{"compound": "ZrSiCSn", "space_group": "P3m1, #156", "method": "rev-vdW-DF2", "atomic volume [Å3/atom]": 18.0}
{"compound": "WNbCN", "space_group": "P3m1, #156", "method": "SevenNet-l3i5 (machine-learned potential)", "atomic volume [Å3/atom]": 10.9}
{"compound": "NiAl3 (nickel trialuminide)", "space_group": "R-3m, #166", "system": "under uniaxial strain of +0.75% in the [0001] direction", "method": "GGA-PBE", "atomic volume [Å3/atom]": 14.6}
{"compound": "Pt3Fe", "space_group": "P4/mmm, #123", "system": "under 3 GPa", "method": "GGA-PBEsol", "atomic volume [Å3/atom]": 14.1, "measured": "Pt3Fe (Pm-3m) at ambient pressure: volume 14.42 Å³/atom (diffraction)"}
{"compound": "MoHf3N2", "space_group": "Amm2, #38", "method": "GGA-PBE", "atomic volume [Å3/atom]": 14.6}
{"compound": "rock-salt germanium carbide", "system": "under biaxial strain of -1.5% in the (001) plane", "method": "GFN1-xTB (tight binding)", "atomic volume [Å3/atom]": 10.4}
{"compound": "GaInO3", "space_group": "I4/mcm, #140", "system": "under 2.5 GPa", "method": "GGA-PBEsol", "atomic volume [Å3/atom]": 10.7, "measured": "GaInO3 (P63/mmc) at ambient pressure: volume 11.42 Å³/atom (diffraction)"}
{"compound": "In2Au", "space_group": "Fm-3m, #225", "method": "GGA-PBE", "atomic volume [Å3/atom]": 24.9, "measured": "volume 22.91 Å³/atom (diffraction)"}
{"compound": "SnSi2O6", "space_group": "C2", "system": "-1% uniaxial strain along [100]", "method": "rigid-ion Morse (force field)", "remark": "doubtful: it relaxed to a cell whose proportions differ from the given one's by over 8%", "atomic volume [Å3/atom]": 14.7}
{"compound": "ZrS3 (zirconium trisulfide)", "space_group": "P21/m, #11", "method": "PET-OMat-S+D3(BJ) (machine-learned potential)", "atomic volume [Å3/atom]": 20.1}
{"compound": "TaZrYLu", "space_group": "Pmm2, #25", "system": "under 2 GPa", "method": "GGA-PBEsol", "atomic volume [Å3/atom]": 23.0}
{"compound": "VPb2AlO6", "space_group": "Amm2, #38", "method": "LDA", "atomic volume [Å3/atom]": 11.2}
{"compound": "W3Ta2Ti", "space_group": "P2/m, #10", "system": "under biaxial strain of +1.2% in the (100) plane", "method": "PET-MAD-S 1.6 (machine-learned potential)", "atomic volume [Å3/atom]": 16.8}
{"compound": "TiNi6Ir2Si3", "space_group": "Pm, #6", "method": "GGA-PBEsol", "atomic volume [Å3/atom]": 11.7}
{"compound": "Co2RuSi6", "space_group": "P-3m1, #164", "system": "under uniaxial strain of +1.5% in the [0001] direction", "method": "MACE-MPA-0 (machine-learned potential)", "atomic volume [Å3/atom]": 13.7}
{"compound": "CuMg4O5", "space_group": "I4/m, #87", "method": "GGA-PBE", "atomic volume [Å3/atom]": 9.6}
{"compound": "WTaSTe3", "space_group": "P3m1", "system": "at 4 GPa", "method": "vdW-DF-C09", "atomic volume [Å3/atom]": 22.0}
{"compound": "cubic perovskite lead hafnate", "method": "SevenNet-l3i5 (machine-learned potential)", "atomic volume [Å3/atom]": 14.4, "measured": "PbHfO3 (Pbam): volume 13.97 Å³/atom (diffraction)"}
{"compound": "SnTi2BaO6", "space_group": "R32, #155", "system": "under 6 GPa", "method": "GGA-PBEsol", "atomic volume [Å3/atom]": 11.8}
{"compound": "NbAl2SbO8", "space_group": "Cm, #8", "method": "GGA-PBEsol", "atomic volume [Å3/atom]": 11.8}
{"compound": "NaMgAs", "space_group": "P4/nmm", "method": "revPBE", "atomic volume [Å3/atom]": 24.4, "measured": "volume 23.26 Å³/atom (diffraction)"}
{"compound": "GeSi3O8", "space_group": "C2", "method": "PET-OMat-S+D3(BJ) (machine-learned potential)", "atomic volume [Å3/atom]": 14.0}
{"compound": "Ga4P2AsSb", "space_group": "Pmm2, #25", "system": "under biaxial strain of +2% in the (100) plane", "method": "GFN1-xTB (tight binding)", "atomic volume [Å3/atom]": 25.0}
{"compound": "ordered Cd0.5Hg0.5Se", "space_group": "P-4m2, #115", "system": "under biaxial strain of -1% in the (001) plane", "method": "revPBE", "atomic volume [Å3/atom]": 31.3}
{"compound": "Al3In3N5P", "space_group": "P3m1, #156", "method": "PET-OMat-S (machine-learned potential)", "atomic volume [Å3/atom]": 14.4}
{"compound": "H2PbFe2As2O10", "space_group": "C2/m", "system": "-2% biaxial strain in the (100) plane", "method": "PET-OMat-S (machine-learned potential)", "atomic volume [Å3/atom]": 11.8, "measured": "unstrained H2PbFe2As2O10 (C2/m): volume 11.50 Å³/atom (diffraction)"}
{"compound": "PdCo5", "space_group": "Amm2, #38", "system": "under biaxial strain of -1.5% in the (001) plane", "method": "MEAM (force field)", "atomic volume [Å3/atom]": 11.7}
{"compound": "Ni2Pt3Co2Pd", "space_group": "P4mm, #99", "method": "MACE-MPA-0 (machine-learned potential)", "atomic volume [Å3/atom]": 13.4}
{"compound": "VFe", "space_group": "Pm-3m", "method": "GGA-PBEsol", "atomic volume [Å3/atom]": 11.4, "measured": "volume 12.32 Å³/atom (diffraction)"}
{"compound": "LiTiAg2", "space_group": "Fm-3m", "method": "GGA-PBEsol", "atomic volume [Å3/atom]": 15.8}
{"compound": "β-tetraphosphorus pentasulfide", "system": "under 2 GPa", "method": "r²SCAN+D3(BJ)", "atomic volume [Å3/atom]": 20.6, "measured": "P4S5 (P21/m) at ambient pressure: volume 23.20 Å³/atom (diffraction)"}
{"compound": "Y2InGaSe6", "space_group": "P-6m2", "system": "at 6 GPa", "method": "PET-OMat-S (machine-learned potential)", "atomic volume [Å3/atom]": 25.7}